DFT results

| Compound | Space group | Case | Functional | Remark | Result | measured |
|---|---|---|---|---|---|---|
| Ti₅SiN₈ | #82 | aluminum replacing titanium (site 1 of 2), 1 in 10 | mBJ | - | net spin magnetic moment per cell 1 μB; largest on-site spin moment 0.091 μB | - |
| CsAuSe | Cmcm | neutral Cs-on-Au antisite, 24-atom cell, from the pure elements | TPSS | doubtful: it includes the strain energy of another functional's geometry | ΔE_f -0.61 eV | - |
| HfTaSe₄ | #10 | - | r2SCAN+D3(BJ)-ATM | - | V/N 23.7 Å³/atom | - |
| ScCdInO₄ | #160 | (112̄0) surface plane, 3.5 Å film | LDA | - | calculated E_gap 1.73 eV | - |
| chalcopyrite-type ZnGeP₂ | - | - | r2SCAN | - | calculated largest E_g near the Fermi energy 1.432 eV; calculated HOMO-LUMO gap 1.432 eV | band gap 2.2 eV (chalcopyrite, 298 K) |
| MnFeO₂ | #141 | - | PBE | - | density of states N(E) averaged over approximately E_F ± 0.2 eV 0.704 states/eV per atom; spin polarization P close to the Fermi level -45.49 %; largest on-site spin moment 4.136 μB | - |
| Ta₂ZnSe₅ | - | 2D form | PBEsol | - | workfunction 5.00 eV | - |
| BiSbSeTe₂ | #8 | neutral antimony vacancy (site 1 of 2), 30-atom cell | r2SCAN+D3(BJ) | doubtful: the moment doesn't fit the electron count, so bands are partly filled on this k-mesh | net spin magnetic moment per cell 1.445 μB; largest on-site spin moment 0.129 μB | - |
| low cristobalite (SiO₂) | - | (001) surface plane, 7.0 Å film | PBEsol | - | surface formation energy 2.04 J/m2 | SiO2 (phase not stated): mean surface energy 0.307 J/m² (silica) |
| Cr₂PAs | #31 | - | PBEsol | - | lowest optical phonon frequency at Γ (imaginary shown as negative) 159.8 cm-1 | - |
| Sr₄Al₃InSn₄ | #156 | - | PBEsol | - | ΔH_f -0.49 eV atom⁻¹ | - |
| RuPdSi₄ | #166 | - | PET-OMat-S (machine-learned potential) | - | V/N 15.7 Å³/atom | - |
| SnGeSe4 | P2/m | sheet, 1 layer | optB88-vdW | doubtful: it includes the strain energy of another functional's geometry | ΔH_f -0.11 eV atom⁻¹ | - |
| Ga₂AlBN₄ | #6 | - | LDA | - | calculated largest E_g near the Fermi energy 2.539 eV; calculated HOMO-LUMO gap 2.539 eV | - |
| Al2AsPO8 | I-4 | neutral O vacancy (site 4 of 4), 24-atom cell, from the pure elements | PBEsol | - | ΔE_f 3.12 eV | - |
| W₂MoS₆ | #8 | 2D form, 1 layer | PBE+D3(BJ) | - | calculated minimum vertical band gap 1.829 eV | - |
| YTaC₂ | #166 | hafnium replacing tantalum, 1 in 7 | PBE | doubtful: it includes the strain energy of another functional's geometry | ΔE_sub -0.06 eV | - |
| CoCu₂ | #139 | (110) surface plane, 8.7 Å film | PBEsol | - | workfunction 4.67 eV | - |
| Zn₂Cd₃S₄Te | #119 | - | PBEsol | - | ΔH_f -0.61 eV atom⁻¹ | - |
| ilmenite-type ZnTiO₃ | #148 | - | SevenNet-0 (machine-learned potential) | - | ΔH_f -2.42 eV atom⁻¹ | formation enthalpy -309.1 kcal/mol (298 K) |
| HfTiGe₂Si₂ | #22 | (110) surface plane, 4.3 Å film | r2SCAN | - | workfunction 4.12 eV | - |
| MnFe2Ni3 | Pmmm | (110) surface, 4.0 Å film | r2SCAN | - | workfunction 4.71 eV | - |
| Sb₄Se₃Te₃ | #8 | 2D form, 1 layer | r2SCAN+D3(BJ) | - | cleavage energy E_cl 0.31 J/m2 | - |
| ScSi₂TaO₈ | #119 | aluminum replacing silicon (site 1 of 2), 25% Al | HSEsol | - | calculated largest E_g near the Fermi energy 4.205 eV; calculated HOMO-LUMO gap 0.389 eV; net spin magnetic moment per cell 0.998 μB; largest on-site spin moment 0.192 μB | - |
| RuFe₂Co₂Ni | #107 | - | PET-OMat-S (machine-learned potential) | - | ΔH_f 0.06 eV atom⁻¹ | - |
| ScTaO₄ | #2 | (010) surface plane, 10.2 Å film | revTPSS | doubtful: it includes the strain energy of another functional's geometry | surface formation energy 1.94 J/m2 | - |
| CdHgSeTe | #160 | - | PBE | - | cell length a 4.553 Å; unit cell dimension c 22.28 Å; mass per unit volume 6.471 g/cm3; mean nearest-neighbour distance 2.752 Å; shortest interatomic distance 2.716 Å | - |
| Mg3Zn2O5 | C2/m | - | PBEsol | - | V/N 9.5 Å³/atom | - |
| LaTaO4 | P2/c | - | PBE | - | V/N 14.0 Å³/atom | LaTaO4 (Cmc21): volume 13.70 Å³/atom (diffraction) |
| W₄SeTe₇ | #156 | neutral tungsten vacancy (site 4 of 4), 36-atom cell | PBE | doubtful | net spin magnetic moment per cell 0.339 μB; largest on-site spin moment 0.096 μB | - |
| SnGeTe₂ | #8 | (010) surface plane, 6.4 Å film | CHGNet 0.3.0 (machine-learned potential) | - | surface formation energy 0.14 J/m2 | - |
| WSSe | #164 | 2D form, 3 layers | LDA | doubtful | electron affinity χ 4.60 eV | - |